Computed values

formula & symmetry & system & theory & remark & result & lab value \\
\hline
ordered LiTa0.5Nb0.5O3 & R3 & - & MACE-MPA-0 (machine-learned potential) & - & atomic volume 11.7 Å^3/atom & - \\
hafnium tin sulfide HfSnS4 & P2_1/m & - & HSE & - & calculated band gap Eg 0.76 eV & - \\
tin hafnium oxide SnHf2O6 & C2 & - & HSE06+D3(BJ)-ATM & - & calculated minimum direct band gap 5.308 eV & - \\
GaVS4 & Cmmm & - & GGA-PBEsol & - & cell length a 7.873 Å; lattice constant b 8.264 Å; calculated density 3.730 g cm⁻³; average nearest-neighbor distance 2.327 Å; largest Ga–ligand distance in the first coordination shell 2.555 Å & - \\
KNaZn2F6 & Fm-3m & -3% uniaxial strain along [001] & PW91 & - & CBM effective mass 0.46 m₀ & - \\
yttrium sulfide Y2S3 & - & two-dimensional crystal & HSE06@PBE & - & VBM depth below vacuum 7.78 eV & - \\
ordered W0.5Mo0.5Te2 & Cm & -0.8% uniaxial strain along [010] & rev-vdW-DF2 & - & atomic volume 25.5 Å^3/atom & - \\
potassium bismuth hafnium oxide KBiHf2O6 & C2/m & - & r2SCAN+D3(BJ) & - & atomic volume 17.9 Å^3/atom & - \\
Ag6SnSb & Pmm2 & - & GGA-PBE & - & electronic DOS in a window of about ±0.2 eV centered on the Fermi energy 0.250 states/eV per atom & - \\
AgCuSe & Cmcm & at 15 GPa & GGA-PBEsol & - & atomic volume 14.5 Å^3/atom & AgCuSe (Pmmn) at ambient pressure: volume = 17.57 Å³/atom (diffraction) \\
In2O3 & P3121 & +1% biaxial strain in the (11-20) plane & r2SCAN+rVV10 & doubtful & hole conductivity effective mass (directional harmonic mean) 2.010 m₀ & - \\
Ag-Cu-Sn compound AgCu2Sn & P4/mmm & - & PBEsol+D3 & - & electronic DOS in a window of about ±0.2 eV centered on the Fermi energy 0.306 states/eV per atom; avg. Fermi velocity vF 10.80 10⁵ m/s & - \\
γ′-Fe4C & - & no spin & GGA-PBE & - & electronic DOS in a window of about ±0.4 eV centered on the Fermi energy 2.066 states/eV per atom; energy relative to the ferromagnetically initialized state 312.1 meV per Fe atom & - \\
ordered PbS0.5Se0.5 & - & two-dimensional crystal & HSE & - & calculated minimum direct band gap 1.977 eV & - \\
ZrSi4GeN8 & I-4 & +1.6% biaxial strain in the (001) plane, other dimensions held & GGA-PBE & - & total energy per atom referenced to zero strain 8.520 meV/atom; mean in-plane stress σ∥ (positive = tensile) 7.601 GPa & - \\
zinc-blende GaAs & F-43m & -3% uniaxial strain along [001] & GFN1-xTB (tight binding) & without LO-TO splitting & ω_max(Γ) 217 1/cm & unstrained GaAs (F-43m): highest zone-centre phonon = 268.2 cm⁻¹ (far-infrared ellipsometry) \\
Mn4Ni3Pd & Im-3m & +3% biaxial strain in the (111) plane & GGA-PBE & - & magnetic moment 0.00 μB per atom & - \\
ruthenium cobalt nickel silicide RuCo3NiSi10 & Imm2 & - & r²SCAN & - & atomic volume 13.0 Å^3/atom & - \\
LuBe2N2Cl & P-6m2 & - & GGA-PBE & - & average electronic part of the relative permittivity 6.163; directionally averaged long-wavelength refractive index 2.482 & - \\
rock-salt LaSb & Fm-3m & +1% biaxial strain in the (001) plane & GGA-PBE & - & calculated density 6.066 g cm⁻³; average nearest-neighbor distance 3.265 Å; minimum distance from Sb to its nearest neighbors 3.265 Å; largest Sb–ligand distance in the first coordination shell 3.306 Å; relative change in the (001) interplanar spacing -0.242 % & - \\
Ag2AuNbO4 & P-6m2 & on the lattice of Na2AuNbO4 & GGA-PBE & - & average nearest-neighbor distance 2.111 Å; avg. NN distance at the Ag site (3 neighbors) 2.454 Å & - \\
yttrium tantalum oxide YTaO4 & P-4m2 & - & r2SCAN+D3(BJ) & doubtful & CBM effective mass 0.73 m₀ & - \\
cubic HfO2 & - & - & PET-MAD-S 1.6 (machine-learned potential) & without LO-TO splitting & ω_max(Γ) 599 1/cm & HfO2 (P21/c): highest zone-centre phonon = 773 cm⁻¹ (Raman scattering) \\
Li-Ag compound LiAg & Pm-3m & on the lattice of MgAg & GGA-PBEsol & doubtful & avg. Fermi velocity vF 9.013 10⁵ m/s & - \\